First-principles data

Ba3RuSb2O6 [P-3m1] by LDA → near-Fermi-level density of states (DOS, window half-width ≈ 0.4 eV) 0.382 states/eV per atom
Co₃Cr [Pmmn] by PBEsol (remark: doubtful; without LO-TO splitting) → maximum zone-center phonon frequency (no LO-TO splitting) 320 1/cm
C₄H₉N₇ [P2₁/m] by rVV10 → average volume per atom 8.9 Å³/atom [measured: volume 9.42 Å³/atom (273 K, diffraction)]
Li₃Nb₂S₁₁ [C2/c] by r²SCAN → hole eff. mass (directional harmonic avg.) 1.414 m_0